{"compound": "Sb2SeS2", "space_group": "R-3m", "method": "HSE06", "theoretical least direct gap [eV]": 0.88, "theoretical band gap with spin-orbit coupling [eV]": 0.76, "theoretical least direct gap with spin-orbit coupling [eV]": 0.76, "expt.": "Sb2SeS2 (alloy, Pnma): band gap = 1.42 eV (film, optical transmission)"}
{"compound": "Al6F21NaRb2", "space_group": "C2, no. 5", "method": "HSE06", "theoretical least direct gap [eV]": 9.57, "theoretical band gap with spin-orbit coupling [eV]": 9.57}
{"compound": "CsSe4Y", "space_group": "P4/nbm, no. 125", "method": "HSE06", "theoretical least direct gap [eV]": 1.95, "theoretical band gap with spin-orbit coupling [eV]": 1.25}
{"compound": "C6H8MnO4", "space_group": "C2/c", "method": "HSE06", "theoretical least direct gap [eV]": 5.14}